Relaxed structures from a DFT study of interstitial Ru in YOF (R-3m)

They can include metastable forms and reference structures, such as a clean host or a free molecule. Learned potentials proposed many of the starting structures, and made any amorphous part.

A periodic cell (F22O22RuY22, charge -1, atomic moments summing to 1 μB), relaxed in r2SCAN with forces of up to 0.11 eV/Å left:
67
Lattice="7.5924 -6.5752 0 -7.5924 -2.1917 6.2998 -1.8981 -7.6711 -6.2998" pbc="T T T"
F -0.058 -8.756 -5.654
Y -1.906 -9.853 -4.569
Y 1.858 -9.754 -4.628
Y 3.77 -13.089 -4.537
O -0.029 -10.955 -4.031
O 3.83 -10.844 -3.966
O -1.947 -7.657 -3.997
Ru 3.862 -8.784 -3.137
O -0.002 -13.15 -2.308
O -5.691 -9.851 -2.251
O -1.913 -9.862 -2.309
O 1.821 -9.869 -2.271
O -0.064 -6.566 -2.27
O -3.81 -6.542 -2.309
O 5.897 -9.981 -2.148
Y -3.793 -10.972 -1.791
Y -0.007 -10.955 -1.756
Y 1.823 -7.679 -1.758
Y -1.925 -7.665 -1.732
Y -5.695 -7.64 -1.732
Y 0.086 -4.426 -1.71
Y 3.847 -10.949 -1.619
Y 5.776 -7.737 -1.644
F -1.871 -12.06 -0.698
F 1.898 -12.033 -0.705
F -0.046 -8.766 -0.679
F -7.606 -8.722 -0.678
F -3.792 -8.697 -0.745
F 1.978 -5.501 -0.675
F -1.93 -5.552 -0.612
F 0.066 -2.193 -0.646
F 3.854 -8.827 -0.421
F -3.866 -10.907 0.413
F -5.667 -7.599 0.613
F -1.979 -14.224 0.654
F 0.055 -10.957 0.659
F -1.901 -7.702 0.705
F 1.872 -7.66 0.687
F 5.741 -7.618 0.72
F -3.805 -4.465 0.747
F 0.017 -4.423 0.669
F 3.83 -4.363 0.715
Y -3.871 -8.812 1.638
Y -1.804 -12.048 1.698
Y 0.014 -8.769 1.74
Y -7.706 -8.714 1.706
Y -5.668 -5.493 1.738
Y -1.901 -5.519 1.733
Y 1.902 -5.468 1.734
Y 3.788 -8.752 1.779
O -5.936 -9.715 2.154
O -1.903 -3.301 2.242
O -1.806 -9.868 2.273
O 1.914 -9.866 2.304
O -7.542 -6.574 2.268
O -3.786 -6.619 2.317
O 0.004 -6.574 2.296
O 3.796 -6.563 2.293
O -3.799 -8.894 3.976
O 0.042 -8.76 4.025
O -5.655 -5.496 3.996
O -1.896 -5.491 4.003
Y -3.773 -6.633 4.542
Y 0.003 -6.579 4.55
Y -5.676 -3.301 4.568
F -1.923 -7.684 5.587
F -3.842 -4.437 5.575

A periodic cell (F22O22RuY22, net moment 2 μB), relaxed in HSE06 with forces of up to 0.10 eV/Å left:
67
Lattice="7.5924 -6.5752 0 -7.5924 -2.1917 6.2998 -1.8981 -7.6711 -6.2998" pbc="T T T"
F -0.013 -8.762 -5.626
Y 1.854 -9.892 -4.662
Y -1.897 -9.856 -4.56
Y 3.802 -13.135 -4.545
O -0.01 -10.964 -4.019
O 3.8 -10.952 -4.032
O -1.881 -7.662 -3.993
O 1.894 -7.671 -4.03
Ru 3.797 -8.766 -3.152
O 0.01 -13.151 -2.312
O -5.689 -9.87 -2.268
O -1.895 -9.867 -2.311
O 1.895 -9.863 -2.272
O 5.702 -9.861 -2.275
O -3.794 -6.577 -2.304
O -0.009 -6.564 -2.288
Y -3.786 -10.962 -1.776
Y 0.016 -10.954 -1.764
Y -1.896 -7.672 -1.755
Y -0.013 -4.375 -1.751
Y -5.697 -7.67 -1.748
Y 3.798 -11.012 -1.645
Y 1.844 -7.64 -1.65
Y 5.741 -7.641 -1.641
F -1.84 -12.077 -0.72
F 1.891 -12.073 -0.692
F -7.584 -8.757 -0.692
F -0.026 -8.768 -0.681
F -3.78 -8.707 -0.719
F -1.899 -5.488 -0.68
F 1.888 -5.463 -0.681
F 0.015 -2.196 -0.677
F 3.814 -8.769 -0.444
F -3.811 -10.964 0.44
F -1.886 -14.261 0.677
F 0.028 -10.957 0.678
F -5.69 -7.66 0.675
F -1.89 -7.65 0.687
F 1.845 -7.648 0.715
F 5.755 -7.619 0.717
F -3.81 -4.447 0.717
F -0.006 -4.393 0.689
F 3.791 -4.411 0.687
Y -1.842 -12.085 1.646
Y -3.795 -8.712 1.643
Y -7.577 -8.775 1.747
Y -1.893 -5.481 1.745
Y 1.893 -5.485 1.745
Y -0.014 -8.771 1.76
Y 3.789 -8.762 1.773
Y -5.693 -5.478 1.752
O -1.893 -9.86 2.267
O 1.898 -9.858 2.307
O -7.581 -6.587 2.284
O -3.795 -6.575 2.302
O -0.007 -6.575 2.309
O 3.798 -6.582 2.301
O -1.901 -3.281 2.265
O -3.798 -8.774 4.031
O 0.013 -8.761 4.015
O -5.71 -5.487 3.99
O -1.897 -5.472 3.996
Y -3.8 -6.59 4.542
Y 0.008 -6.569 4.551
Y -5.692 -3.294 4.557
F -1.89 -7.643 5.61
F -3.856 -4.435 5.579

A periodic cell (F22O22RuY22, charge -1, net moment 1 μB), relaxed in HSE06:
67
Lattice="7.5924 -6.5752 0 -7.5924 -2.1917 6.2998 -1.8981 -7.6711 -6.2998" pbc="T T T"
F 0.124 -8.94 -5.582
F 1.794 -11.871 -5.522
Y 3.684 -13.105 -4.614
Y -1.865 -9.905 -4.566
Y 1.933 -9.832 -4.548
O -1.92 -7.573 -4.153
O 1.88 -7.644 -4.052
O 3.896 -10.961 -4.05
O -0.005 -10.964 -3.93
O -1.888 -9.743 -2.351
O 0.08 -13.108 -2.276
O -5.642 -9.87 -2.333
O 1.943 -9.847 -2.327
O 5.693 -9.847 -2.267
O -3.78 -6.555 -2.289
O -0.011 -6.596 -2.307
Y 1.901 -7.663 -1.773
Y -1.894 -7.631 -1.788
Y -1.824 -14.121 -1.67
Y -3.78 -10.952 -1.748
Y 3.826 -10.953 -1.749
Y 0.024 -10.915 -1.733
Y -5.656 -7.659 -1.746
Y 5.616 -7.654 -1.685
Y 0.035 -4.392 -1.689
F -1.919 -11.838 -0.834
F -5.59 -12.006 -0.708
F 1.936 -11.992 -0.675
F -7.339 -8.835 -0.711
F -3.793 -8.768 -0.704
F 0.033 -8.774 -0.67
F 3.748 -8.767 -0.717
F -1.879 -5.459 -0.665
F 1.887 -5.512 -0.68
F 0.087 -2.382 -0.708
F 4.642 -6.022 -0.319
Ru -2.002 -16.268 -0.009
F -1.114 -13.635 0.458
F -3.738 -10.932 0.743
F 0.03 -10.947 0.725
F -1.868 -7.669 0.651
F 1.906 -7.694 0.715
F -5.647 -7.589 0.71
F -3.773 -4.354 0.709
F 0.031 -4.431 0.754
F -1.909 -1.406 0.766
Y -3.78 -8.758 1.7
Y -7.547 -8.665 1.715
Y -1.815 -11.987 1.797
Y 3.802 -8.789 1.764
Y 0.028 -8.74 1.805
Y -5.653 -5.461 1.788
Y -1.866 -5.519 1.789
Y 1.919 -5.471 1.773
O -1.842 -9.809 2.327
O -3.755 -6.566 2.294
O 0.039 -6.579 2.325
O 3.776 -6.597 2.322
O 1.883 -9.857 2.358
O -1.86 -3.396 2.369
O -7.488 -6.509 2.462
O -3.86 -8.8 3.851
O -5.596 -5.488 4.049
O -0.003 -8.717 4.148
O -1.887 -5.591 4.097
Y -3.799 -6.631 4.577
Y -5.628 -3.319 4.616

A periodic cell (F22O22RuY22, charge -2), relaxed in HSE06:
67
Lattice="7.5924 -6.5752 0 -7.5924 -2.1917 6.2998 -1.8981 -7.6711 -6.2998" pbc="T T T"
F 1.815 -11.852 -5.574
F 0.045 -8.92 -5.538
Y 3.663 -13.089 -4.667
Y -1.906 -9.902 -4.58
Y 1.91 -9.811 -4.564
O -1.971 -7.6 -4.165
O 3.9 -10.925 -4.071
O 1.873 -7.63 -4.064
O -0.023 -10.988 -3.96
O -5.617 -9.882 -2.387
O 1.898 -9.856 -2.37
O -1.879 -9.744 -2.352
O 0.097 -13.121 -2.296
O 5.691 -9.848 -2.254
O -0.037 -6.574 -2.342
O -3.772 -6.529 -2.297
Y 3.818 -10.935 -1.775
Y 1.873 -7.651 -1.807
Y -5.63 -7.645 -1.756
Y -1.898 -7.618 -1.82
Y -3.79 -10.946 -1.732
Y 0.017 -10.924 -1.749
Y 0.02 -4.377 -1.681
Y -1.826 -14.107 -1.603
Y 5.606 -7.636 -1.594
F -1.942 -11.816 -0.789
F 3.621 -8.801 -0.794
F 0.158 -2.322 -0.752
F 1.937 -11.971 -0.688
F -5.615 -11.936 -0.665
F -3.793 -8.752 -0.712
F 0.037 -8.747 -0.703
F -1.889 -5.467 -0.652
F 1.841 -5.525 -0.681
F -7.015 -8.957 -0.598
F 4.381 -6.25 -0.173
Ru -2.056 -16.192 0
F -0.743 -13.479 0.31
F -1.975 -1.874 0.563
F 0.043 -10.887 0.722
F -1.863 -7.684 0.659
F 1.882 -7.702 0.748
F -3.78 -4.354 0.724
F 0.014 -4.411 0.73
F -3.739 -10.898 0.753
F -5.58 -7.526 0.767
Y -7.579 -8.638 1.633
Y 3.778 -8.798 1.748
Y -3.769 -8.746 1.709
Y -1.791 -11.975 1.787
Y 0.017 -8.731 1.845
Y -5.643 -5.462 1.817
Y -1.862 -5.515 1.816
Y 1.915 -5.493 1.772
O -3.728 -6.557 2.322
O 0.029 -6.56 2.333
O 3.787 -6.616 2.335
O 1.871 -9.861 2.378
O -1.835 -9.817 2.35
O -1.835 -3.434 2.428
O -7.503 -6.473 2.485
O -3.857 -8.778 3.852
O -1.904 -5.585 4.149
O -5.558 -5.498 4.068
O 0.027 -8.684 4.166
Y -3.784 -6.665 4.612
Y -5.618 -3.284 4.63

A periodic cell (F22O22RuY22, charge +6, net moment 2 μB), relaxed in HSE06 with forces of up to 0.12 eV/Å left:
67
Lattice="7.5924 -6.5752 0 -7.5924 -2.1917 6.2998 -1.8981 -7.6711 -6.2998" pbc="T T T"
F 0.038 -8.65 -5.578
F 1.982 -12.017 -5.541
Y 1.669 -9.938 -4.803
Y 3.745 -13.233 -4.591
Y -1.932 -9.877 -4.555
O 3.826 -10.278 -4.222
O -1.925 -7.64 -4.059
O -0.007 -10.927 -3.987
Ru 3.807 -8.76 -3.137
O 2.208 -9.704 -2.401
O 0.133 -6.634 -2.399
O -3.824 -6.379 -2.439
O 0.015 -13.109 -2.341
O -1.884 -9.815 -2.336
O -5.689 -9.834 -2.226
O 5.143 -9.6 -2.131
O 3.792 -7.245 -2.048
Y -1.883 -7.63 -1.859
Y -0.043 -10.956 -1.784
Y -3.775 -10.924 -1.832
Y -5.749 -7.635 -1.793
Y 0.157 -4.472 -1.662
Y 5.95 -7.574 -1.484
Y 3.723 -11.143 -1.288
Y 1.727 -7.683 -1.336
F -3.795 -8.434 -0.87
F -1.749 -12.095 -0.831
F -1.822 -5.427 -0.786
F -5.654 -12.038 -0.699
F 0.003 -8.849 -0.715
F -7.647 -8.68 -0.672
F 2.038 -5.524 -0.723
F -0.009 -2.284 -0.705
F 1.798 -12.034 -0.63
F 3.375 -9.088 -0.28
F -3.38 -10.637 0.3
F -1.778 -7.678 0.645
F -2.018 -14.181 0.734
F 0.017 -10.855 0.727
F 5.671 -7.671 0.71
F 0.075 -4.449 0.684
F -5.75 -7.709 0.802
F 1.769 -7.606 0.842
F -3.776 -4.707 0.885
Y -1.708 -12.022 1.346
Y -3.703 -8.569 1.303
Y -7.732 -8.657 1.674
Y 3.797 -8.782 1.844
Y 0.068 -8.749 1.795
Y -1.823 -5.498 1.807
Y 1.889 -5.486 1.783
Y -5.69 -5.503 1.872
O -5.121 -10.105 2.162
O -1.883 -3.298 2.237
O 1.907 -9.893 2.349
O 3.794 -6.593 2.29
O -2.19 -10.008 2.416
O 0.007 -6.595 2.353
O -7.708 -6.495 2.412
O -3.749 -6.759 2.456
O 0.032 -8.777 3.997
O -1.876 -5.442 4.023
O -5.648 -5.492 4.071
Y 0.032 -6.547 4.529
Y -3.725 -6.474 4.605
Y -5.638 -3.255 4.568
F -1.958 -7.687 5.555

A periodic cell (F22O22RuY22), relaxed in HSE06 with forces of up to 0.18 eV/Å left:
67
Lattice="7.5924 -6.5752 0 -7.5924 -2.1917 6.2998 -1.8981 -7.6711 -6.2998" pbc="T T T"
F -0.054 -8.756 -5.658
Y 1.857 -9.751 -4.689
Y -1.901 -9.851 -4.559
Y 3.77 -13.093 -4.528
O 0.02 -10.925 -4.006
O 3.852 -10.792 -3.961
O -1.939 -7.656 -3.986
Ru 3.807 -8.774 -3.145
O 2.015 -9.732 -2.359
O 0.003 -13.129 -2.317
O -1.893 -9.87 -2.315
O -5.693 -9.849 -2.27
O 3.751 -6.752 -2.336
O -0.062 -6.558 -2.27
O -3.811 -6.527 -2.314
O 5.895 -9.999 -2.139
Y -3.783 -10.966 -1.787
Y 0.039 -10.927 -1.784
Y -1.924 -7.669 -1.745
Y -5.697 -7.64 -1.746
Y 1.79 -7.62 -1.717
Y 0.086 -4.416 -1.715
Y 3.903 -10.955 -1.612
Y 5.746 -7.77 -1.608
F -3.789 -8.696 -0.756
F -1.824 -12.059 -0.707
F 1.885 -11.945 -0.741
F -0.009 -8.796 -0.719
F -7.62 -8.727 -0.7
F 1.983 -5.485 -0.672
F -1.922 -5.591 -0.586
F 0.06 -2.195 -0.643
F 3.865 -8.825 -0.422
F -3.856 -10.922 0.42
F -5.662 -7.555 0.584
F -1.984 -14.242 0.659
F 0.014 -10.925 0.708
F -1.886 -7.781 0.735
F 1.833 -7.666 0.7
F 5.744 -7.612 0.745
F 0.033 -4.417 0.697
F 3.844 -4.35 0.725
F -3.803 -4.472 0.757
Y -3.902 -8.78 1.622
Y -1.792 -12.101 1.691
Y -7.69 -8.729 1.711
Y -5.667 -5.485 1.745
Y -1.895 -5.513 1.745
Y 1.897 -5.467 1.75
Y -0.034 -8.799 1.778
Y 3.784 -8.756 1.778
O -5.905 -9.712 2.146
O 1.895 -9.855 2.31
O -7.539 -6.586 2.263
O -3.779 -6.631 2.321
O -0.001 -6.597 2.309
O 3.79 -6.561 2.294
O -1.899 -3.3 2.264
O -2.004 -9.996 2.354
O -0.013 -8.795 4.003
O -5.658 -5.494 3.982
O -1.889 -5.491 4.003
Y -3.771 -6.628 4.53
Y 0.004 -6.584 4.542
Y -5.687 -3.3 4.555
F -3.847 -4.441 5.549
F -1.944 -7.703 5.569

A periodic cell (F22O22RuY22, charge +6, net moment 2 μB), relaxed in DD-RSH-CAM with forces of up to 0.12 eV/Å left:
67
Lattice="7.5924 -6.5752 0 -7.5924 -2.1917 6.2998 -1.8981 -7.6711 -6.2998" pbc="T T T"
F -0.025 -8.668 -5.611
F 1.962 -11.998 -5.518
Y 1.597 -9.888 -4.808
Y 3.752 -13.272 -4.609
Y -1.952 -9.894 -4.524
O 3.799 -10.304 -4.401
O -0.02 -10.912 -3.954
O -1.916 -7.666 -4.044
Ru 3.79 -8.653 -3.182
O 2.329 -9.702 -2.482
O -3.816 -6.346 -2.454
O 0.105 -6.633 -2.361
O 0.012 -13.121 -2.329
O -1.912 -9.839 -2.3
O 5.174 -9.668 -2.326
O -5.692 -9.828 -2.224
O 3.787 -7.223 -2.052
Y -1.886 -7.633 -1.857
Y -3.796 -10.93 -1.797
Y -5.741 -7.62 -1.8
Y -0.081 -10.988 -1.748
Y 0.175 -4.473 -1.657
Y 5.938 -7.619 -1.495
Y 1.73 -7.67 -1.358
Y 3.779 -11.1 -1.287
F -3.791 -8.462 -0.873
F -1.813 -5.427 -0.762
F -1.719 -12.119 -0.734
F -5.698 -12.046 -0.696
F 1.82 -11.966 -0.658
F 0.049 -8.886 -0.749
F -7.647 -8.686 -0.66
F 2.034 -5.524 -0.731
F -0.038 -2.316 -0.711
F 3.402 -9.074 -0.298
F -3.499 -10.782 0.373
F -1.776 -7.693 0.639
F 5.685 -7.694 0.705
F -5.738 -7.646 0.742
F 0.089 -4.452 0.698
F -1.972 -14.192 0.798
F 0.013 -10.843 0.769
F 1.751 -7.591 0.815
F -3.752 -4.677 0.881
Y -3.739 -8.542 1.289
Y -1.626 -12.039 1.46
Y -7.688 -8.689 1.696
Y 3.796 -8.79 1.845
Y 0.069 -8.723 1.797
Y -1.817 -5.497 1.832
Y 1.891 -5.483 1.796
Y -5.648 -5.486 1.872
O -5.222 -10.006 2.171
O 1.911 -9.872 2.344
O 3.798 -6.604 2.285
O -1.894 -3.306 2.268
O -2.237 -9.957 2.369
O -3.735 -6.739 2.44
O 0.01 -6.589 2.375
O -7.621 -6.526 2.404
O 0.009 -8.793 4.001
O -5.636 -5.485 4.068
O -1.869 -5.444 4.054
Y 0.034 -6.556 4.556
Y -3.722 -6.47 4.613
Y -5.646 -3.249 4.555
F -1.965 -7.718 5.572

A periodic cell (F22O22RuY22, charge +5, net moment 3 μB), relaxed in DD-RSH-CAM:
67
Lattice="7.5924 -6.5752 0 -7.5924 -2.1917 6.2998 -1.8981 -7.6711 -6.2998" pbc="T T T"
F 0.019 -8.684 -5.613
Y 1.756 -9.927 -4.919
Y 3.766 -13.194 -4.527
Y -1.885 -9.876 -4.526
O 3.79 -10.455 -4.096
O 0.081 -10.901 -3.963
O -1.885 -7.636 -3.993
Ru 3.797 -8.767 -3.151
O 0.103 -6.595 -2.35
O -0.004 -13.13 -2.319
O -1.881 -9.856 -2.31
O -3.798 -6.453 -2.344
O -5.717 -9.859 -2.238
O 2.323 -9.631 -2.23
O 5.272 -9.627 -2.234
O 3.805 -7.077 -2.207
Y -0.043 -10.978 -1.762
Y -3.795 -10.949 -1.839
Y -5.749 -7.667 -1.779
Y -1.874 -7.671 -1.808
Y 0.103 -4.427 -1.708
Y 3.799 -11.115 -1.359
Y 1.775 -7.602 -1.398
Y 5.839 -7.607 -1.385
F -1.803 -12.099 -0.801
F -3.792 -8.585 -0.833
F 1.829 -11.988 -0.665
F 0.051 -8.834 -0.734
F -7.686 -8.737 -0.709
F 2.006 -5.47 -0.713
F -1.811 -5.443 -0.72
F -0.015 -2.273 -0.69
F 3.801 -8.806 -0.328
F -3.797 -10.918 0.324
F -2.004 -14.255 0.71
F -0.049 -10.89 0.73
F -5.779 -7.709 0.717
F -1.827 -7.738 0.662
F 0.095 -4.413 0.705
F 3.881 -4.379 0.728
F 1.806 -7.627 0.797
F 5.794 -7.592 0.806
F -3.798 -4.565 0.83
Y -1.773 -12.123 1.394
Y -3.797 -8.611 1.356
Y -7.694 -8.722 1.704
Y 3.797 -8.777 1.835
Y 0.046 -8.747 1.758
Y -5.716 -5.48 1.804
Y -1.841 -5.483 1.775
Y 1.907 -5.47 1.791
O -5.268 -10.099 2.231
O -2.32 -10.095 2.228
O -1.873 -3.292 2.235
O 1.884 -9.87 2.307
O -3.792 -6.697 2.34
O -7.693 -6.554 2.346
O 0.006 -6.595 2.315
O 3.805 -6.58 2.31
O -0.078 -8.825 3.959
O -5.705 -5.514 3.989
O -1.904 -5.475 3.986
Y -0.006 -6.584 4.504
Y -3.764 -6.533 4.523
Y -5.705 -3.275 4.523
F -3.893 -4.463 5.49
F -1.98 -7.676 5.569

A periodic cell (F22O22RuY22, charge +4, net moment 2 μB), relaxed in DD-RSH-CAM with forces of up to 0.15 eV/Å left:
67
Lattice="7.5924 -6.5752 0 -7.5924 -2.1917 6.2998 -1.8981 -7.6711 -6.2998" pbc="T T T"
F 0.023 -8.699 -5.598
Y 1.769 -9.956 -4.843
Y 3.773 -13.174 -4.529
Y -1.895 -9.869 -4.535
O 0.042 -10.927 -3.973
O 3.771 -10.59 -4.045
O -1.888 -7.64 -3.994
Ru 3.798 -8.767 -3.15
O 0.098 -6.599 -2.358
O 0.006 -13.137 -2.321
O -1.883 -9.861 -2.308
O 2.227 -9.711 -2.265
O 3.823 -6.942 -2.257
O -3.799 -6.512 -2.334
O -5.708 -9.869 -2.249
O 5.302 -9.639 -2.246
Y -3.793 -10.951 -1.812
Y -0.022 -10.973 -1.76
Y -5.737 -7.683 -1.773
Y -1.867 -7.68 -1.796
Y 0.086 -4.425 -1.716
Y 1.828 -7.633 -1.475
Y 5.826 -7.578 -1.461
Y 3.776 -11.121 -1.446
F -1.793 -12.094 -0.772
F -3.789 -8.626 -0.781
F 1.836 -12.026 -0.666
F 0.038 -8.82 -0.734
F -7.656 -8.741 -0.702
F 1.976 -5.473 -0.717
F -1.826 -5.445 -0.743
F -0.018 -2.257 -0.704
F 3.768 -8.763 -0.386
F -3.765 -10.962 0.382
F -1.974 -14.252 0.716
F -0.037 -10.903 0.729
F -5.765 -7.709 0.741
F -1.833 -7.702 0.664
F 0.065 -4.408 0.698
F 3.851 -4.404 0.717
F 1.796 -7.632 0.768
F 5.781 -7.588 0.768
F -3.801 -4.523 0.777
Y -3.773 -8.606 1.443
Y -1.826 -12.09 1.471
Y -7.679 -8.723 1.711
Y 0.026 -8.751 1.756
Y 3.795 -8.775 1.808
Y -5.723 -5.471 1.792
Y -1.854 -5.467 1.769
Y 1.896 -5.486 1.777
O -5.295 -10.089 2.245
O -1.882 -3.282 2.245
O -2.225 -10.016 2.265
O 1.886 -9.865 2.305
O -3.791 -6.639 2.33
O -0.003 -6.587 2.316
O 3.803 -6.586 2.304
O -7.689 -6.549 2.352
O -0.039 -8.798 3.968
O -5.703 -5.511 3.991
O -1.903 -5.469 3.991
Y -3.771 -6.554 4.525
Y 0.005 -6.568 4.518
Y -5.695 -3.282 4.531
F -3.881 -4.468 5.528
F -1.949 -7.65 5.58

A periodic cell (F22O22RuY22, charge +3, net moment 1 μB), relaxed in DD-RSH-CAM:
67
Lattice="7.5924 -6.5752 0 -7.5924 -2.1917 6.2998 -1.8981 -7.6711 -6.2998" pbc="T T T"
F 0.015 -8.73 -5.605
Y 1.799 -9.921 -4.755
Y 3.789 -13.163 -4.543
Y -1.9 -9.869 -4.541
O 0.031 -10.938 -3.974
O 3.796 -10.677 -3.995
O 2.136 -7.808 -3.999
O -1.88 -7.654 -3.992
Ru 3.797 -8.767 -3.152
O 0.003 -13.139 -2.317
O -5.702 -9.868 -2.272
O -1.888 -9.866 -2.302
O 2.145 -9.724 -2.303
O 5.458 -9.725 -2.305
O 3.798 -6.856 -2.309
O 0.039 -6.572 -2.327
O -3.8 -6.54 -2.335
Y -3.796 -10.953 -1.776
Y -0.006 -10.965 -1.759
Y -5.725 -7.683 -1.766
Y -1.89 -7.68 -1.773
Y 0.021 -4.381 -1.736
Y 1.803 -7.61 -1.553
Y 3.798 -11.081 -1.547
Y 5.796 -7.613 -1.548
F -1.818 -12.079 -0.736
F 1.861 -12.021 -0.693
F -7.63 -8.752 -0.698
F 0.023 -8.805 -0.728
F -3.792 -8.672 -0.741
F -1.859 -5.462 -0.717
F 1.951 -5.467 -0.715
F -0.013 -2.23 -0.699
F 3.806 -8.763 -0.495
F -3.803 -10.96 0.491
F -1.949 -14.259 0.711
F -0.02 -10.922 0.725
F -5.731 -7.688 0.714
F -1.859 -7.705 0.69
F 1.82 -7.647 0.733
F 5.765 -7.603 0.738
F -3.799 -4.477 0.737
F 0.041 -4.399 0.694
F 3.845 -4.389 0.721
Y -1.8 -12.115 1.55
Y -3.795 -8.645 1.543
Y -7.61 -8.77 1.733
Y 0.008 -8.761 1.755
Y 3.799 -8.772 1.772
Y -5.7 -5.47 1.77
Y -1.864 -5.468 1.763
Y 1.896 -5.486 1.762
O -2.143 -10.002 2.3
O 1.891 -9.86 2.299
O -7.629 -6.578 2.324
O -3.79 -6.61 2.331
O 0 -6.586 2.314
O 3.803 -6.583 2.295
O -1.888 -3.282 2.268
O -0.028 -8.788 3.971
O -5.709 -5.496 3.989
O -1.903 -5.471 4.001
Y -3.787 -6.563 4.539
Y 0.005 -6.569 4.534
Y -5.69 -3.282 4.537
F -1.944 -7.665 5.575
F -3.863 -4.451 5.558

A periodic cell (F22O22RuY22, charge +2), relaxed in DD-RSH-CAM with forces of up to 0.11 eV/Å left:
67
Lattice="7.5924 -6.5752 0 -7.5924 -2.1917 6.2998 -1.8981 -7.6711 -6.2998" pbc="T T T"
F 0.009 -8.737 -5.614
Y 1.833 -9.907 -4.739
Y 3.797 -13.129 -4.537
Y -1.896 -9.859 -4.547
O 0.035 -10.934 -3.994
O 3.799 -10.727 -4.013
O 2.092 -7.785 -4.018
O -1.871 -7.644 -3.99
Ru 3.797 -8.767 -3.151
O 0.009 -13.137 -2.319
O -5.7 -9.869 -2.263
O -1.883 -9.863 -2.31
O 2.1 -9.75 -2.287
O 5.501 -9.749 -2.285
O 3.795 -6.806 -2.292
O 0.043 -6.57 -2.309
O -3.793 -6.529 -2.323
Y -3.789 -10.96 -1.791
Y 0.021 -10.948 -1.773
Y -5.715 -7.674 -1.764
Y -1.886 -7.675 -1.772
Y -0.009 -4.37 -1.751
Y 3.798 -11.04 -1.569
Y 1.833 -7.63 -1.568
Y 5.761 -7.627 -1.564
F -1.811 -12.079 -0.742
F 1.869 -12.035 -0.692
F -7.621 -8.752 -0.7
F 0.012 -8.796 -0.717
F -3.785 -8.664 -0.74
F -1.866 -5.469 -0.705
F 1.937 -5.471 -0.701
F -0.007 -2.223 -0.69
F 3.805 -8.754 -0.419
F -3.803 -10.962 0.415
F -1.935 -14.256 0.697
F -0.009 -10.931 0.713
F -5.724 -7.682 0.702
F -1.866 -7.692 0.689
F 1.811 -7.647 0.739
F 5.778 -7.59 0.739
F -3.806 -4.482 0.735
F 0.032 -4.399 0.696
F 3.833 -4.396 0.714
Y -1.829 -12.097 1.565
Y -3.794 -8.686 1.565
Y -7.58 -8.781 1.749
Y -0.02 -8.777 1.77
Y 3.793 -8.766 1.788
Y -5.704 -5.475 1.768
Y -1.874 -5.477 1.76
Y 1.896 -5.484 1.759
O -2.098 -9.977 2.284
O 1.886 -9.863 2.307
O -7.632 -6.581 2.307
O -3.797 -6.62 2.318
O -0.006 -6.589 2.317
O 3.808 -6.577 2.3
O -1.89 -3.282 2.259
O -0.032 -8.791 3.991
O -5.717 -5.507 3.987
O -1.908 -5.477 3.996
Y -3.794 -6.597 4.533
Y 0.004 -6.57 4.538
Y -5.694 -3.291 4.543
F -1.934 -7.659 5.582
F -3.875 -4.464 5.558

A periodic cell (F22O22RuY22, charge +1, net moment 1 μB), relaxed in DD-RSH-CAM:
67
Lattice="7.5924 -6.5752 0 -7.5924 -2.1917 6.2998 -1.8981 -7.6711 -6.2998" pbc="T T T"
F -0.023 -8.761 -5.64
Y 1.835 -9.851 -4.708
Y -1.901 -9.854 -4.551
Y 3.793 -13.117 -4.537
O 1.858 -7.639 -4.077
O 0.025 -10.935 -3.999
O 3.826 -10.772 -3.993
O -1.893 -7.653 -3.987
Ru 3.798 -8.767 -3.151
O 0.003 -13.133 -2.316
O -5.695 -9.86 -2.266
O -1.888 -9.869 -2.311
O 2.04 -9.744 -2.317
O 3.769 -6.763 -2.309
O -0.017 -6.555 -2.28
O -3.8 -6.53 -2.323
O 5.737 -9.893 -2.227
Y -3.788 -10.962 -1.785
Y 0.027 -10.94 -1.774
Y -5.708 -7.66 -1.758
Y -1.905 -7.671 -1.76
Y 0.009 -4.378 -1.736
Y 3.839 -11.009 -1.598
Y 5.76 -7.683 -1.595
Y 1.8 -7.614 -1.638
F -1.829 -12.066 -0.712
F 1.878 -11.995 -0.722
F -0.003 -8.793 -0.716
F -7.617 -8.745 -0.699
F -3.782 -8.674 -0.744
F 1.952 -5.471 -0.687
F 0.026 -2.197 -0.663
F -1.903 -5.531 -0.639
F 3.867 -8.808 -0.433
F -3.863 -10.924 0.431
F -5.685 -7.617 0.635
F -1.95 -14.254 0.682
F 0.006 -10.932 0.713
F -1.876 -7.729 0.718
F 1.834 -7.659 0.708
F 5.765 -7.597 0.737
F -3.809 -4.481 0.741
F 0.028 -4.405 0.696
F 3.839 -4.375 0.723
Y -1.798 -12.111 1.633
Y -3.836 -8.716 1.596
Y -7.6 -8.772 1.732
Y -0.024 -8.786 1.77
Y 3.791 -8.763 1.782
Y -5.685 -5.479 1.757
Y -1.883 -5.489 1.755
Y 1.897 -5.48 1.753
O -2.037 -9.981 2.313
O 1.891 -9.856 2.307
O -7.574 -6.595 2.276
O -3.789 -6.622 2.321
O 0 -6.592 2.312
O 3.8 -6.571 2.295
O -1.896 -3.29 2.262
O -0.022 -8.79 3.996
O -5.698 -5.497 3.983
O -1.899 -5.483 4.001
Y -3.791 -6.608 4.535
Y 0.004 -6.574 4.543
Y -5.689 -3.296 4.548
F -1.938 -7.679 5.573
F -3.866 -4.457 5.559
